Compound & Symmetry & Case & Theory & Remark & Result & observed \\
\hline
wurtzite InP(11-20) surface & P6₃mc & slab thickness = 4.2 Å & HSE06@PBE & - & calculated band gap 2.7 eV & InP (P63mc): band gap 1.42 eV (nanostructure, 300 K, photoluminescence) \\
InGaAlAs₃ & - & slab model of the (10-10) surface, with a thickness of about 7 Å, orientation given in the ordered crystal's own axes & DFT (LDA) & - & calculated smallest valence-to-conduction band gap at the same k-point 0.889 eV & - \\
ZnCuAl₄O₈ & F-43m & - & PBE+D3(BJ) & doubtful: it includes the strain energy of another functional's geometry & ΔH_mix relative to CuAl₂O₄ (I41/amd) and ZnAl₂O₄ (I41/amd) 1.805 meV atom⁻¹ & - \\
Si2CGe & Pmn21 & (100) surface, 5.1 Å film & DFT-PBE & doubtful: it includes the strain energy of another functional's geometry & surface energy per unit area 1.2 J/m² & - \\
Mn₅O₈ & C2/m & neutral Mn self-interstitial (Mnᵢ), in the manganese-rich limit, using a cell of 26 atoms & DFT-PBE & - & energy of formation 1.3 eV & - \\
monoclinic HfO2 & P21/c & - & HSE06@PBE & - & calculated smallest valence-to-conduction band gap at the same k-point 5.910 eV & smallest direct gap 5.61 eV (monoclinic, powder, 300 K, diffuse reflectance) \\
CuZnSe2 & R3m & - & DFT-PBE & - & N(E) within ~0.4 eV of E_F 0.479 states/eV per atom & - \\
PtNiSi₂ & Pmn2₁ & Co on the Ni site (Co(Ni)), substituted fraction x = 1/8 & PET-OMat-S (machine-learned potential) & - & substitutional energy -0.2 eV & - \\
Si₂CO₆ & C2 & - & DFT (LDA) & - & polycrystalline shear modulus in the Voigt-Reuss-Hill approximation 60.77 GPa; isotropic Young's modulus in the Voigt–Reuss–Hill (VRH) scheme 146.8 GPa & - \\
Zr₂OsCu(110) surface & P4/mmm & slab thickness = 4.6 Å & DFT-PBE & - & mean nearest-neighbour (NN) spacing 2.655 Å; film thickness measured between the outermost atomic centers 2.365 Å; shortest interatomic distance 2.642 Å & - \\
WTiSi2 & Imm2 & (100) surface, 9.3 Å film & DFT-PBE & doubtful: it includes the strain energy of another functional's geometry & surface energy per unit area 2.1 J/m² & - \\
antifluorite Li2Se & Fm-3m & As substituting for Se, 1 in 16 & DFT-r2SCAN & doubtful & average nearest-neighbor distance at the 8-coordinate dopant site 2.595 Å & - \\
SnSi₅C₆ & P3m1 & neutral vacancy on the Si sublattice (V(Si)) (site 5 of 5), cell size N_atoms = 36 & PBE+D3(BJ) & doubtful: the moment doesn't fit the electron count, so bands are partly filled on this k-mesh & calculated largest spacing between adjacent energy levels near the Fermi level 0.673 eV; calculated HOMO-LUMO energy gap ΔE_HL 0.000 eV & - \\
FeB-type HfSi & - & - & DFT-PBE & - & N(E) within ~0.2 eV of E_F 0.217 states/eV per atom & - \\
MnCoPtNi & - & slab model of the (110) surface, with a thickness of about 8 Å, orientation given in the ordered crystal's own axes & DFT-PBEsol & - & unit-cell parameter a 4.451 Å; unit cell dimension b 5.184 Å; mean nearest-neighbour (NN) spacing 2.462 Å; vertical height h between the lowest and highest atoms 6.671 Å & - \\
hexagonal TaSi₂ & - & - & DFT (LDA) & - & N(E) within ~0.4 eV of E_F 0.302 states/eV per atom & - \\
Ba2GeSe2TeS & Pm & - & RPBE & doubtful: it includes the strain energy of another functional's geometry & formation energy per atom -1.3 eV per atom & - \\
MgCdZn₃S₅(11-20) surface & R3m & slab thickness = 5.8 Å & DFT-PBEsol & - & surface energy per unit area 0.5 J/m² & - \\
ZrCuSiAs & P4/nmm & - & DFT-r2SCAN & - & N(E) within ~0.2 eV of E_F 0.157 states/eV per atom & - \\
Cs2Au2I5Br & Fmm2 & - & HSE06@PBE & - & calculated band gap 1.1 eV & - \\
ZnSiO₃ & Imm2 & - & HSE06@PBE & - & calculated largest spacing between adjacent energy levels near the Fermi level 4.525 eV; calculated HOMO-LUMO energy gap ΔE_HL 4.525 eV & - \\
TiMoP₂(010) surface & Imm2 & slab thickness = 5.0 Å & DFT-PBE & - & calculated band gap 0.0 eV & - \\
In₂YScN₄ & P3m1 & - & DFT-PBEsol & - & mean atomic volume 16 Å³ per atom & - \\
SnSSe & P2₁/m & atomically thin sheet, layer count 1 & DFT (LDA) & doubtful & electron effective mass m* 0.33 m_0 & - \\
DyLaCdZn(110) surface & F-43m & slab thickness = 5.2 Å & DFT (LDA) & - & WF 3.4 eV & - \\
TiS₃ & P2₁/m & with -1% equibiaxial strain applied parallel to (001) & DFT (LDA) & - & calculated HOMO-LUMO energy gap ΔE_HL 0.000 eV & - \\
rhombohedral BN & - & neutral vacancy on the B sublattice (V(B)), cell size N_atoms = 32 & DFT (LDA) & - & maximum site-projected spin moment 0.812 μ_B & - \\
Zn₇S₄Se₂Te & R3m & Ga on the Zn site (Ga(Zn)) (site 5 of 7), substituted fraction x = 1/21 & AM05 & doubtful: it includes the strain energy of another functional's geometry & substitutional energy 1.2 eV & - \\
MgNi₂P(100) surface & Pnma & slab thickness = 9.6 Å & DFT-r2SCAN & - & N(E) within ~0.2 eV of E_F 0.385 states/eV per atom & - \\
LaIrGe₃(100) surface & I4mm & slab thickness = 6.6 Å & PET-OMAD-S (machine-learned potential) & - & surface energy per unit area 1.0 J/m² & - \\
ScZnInO₄ & R3m & - & DFT-PBE & - & formation energy per atom -2.2 eV per atom & - \\
Ca2N & R-3m & (11-20) surface, 5.4 Å film & r2SCAN+D4 & - & calculated band gap 0.0 eV & - \\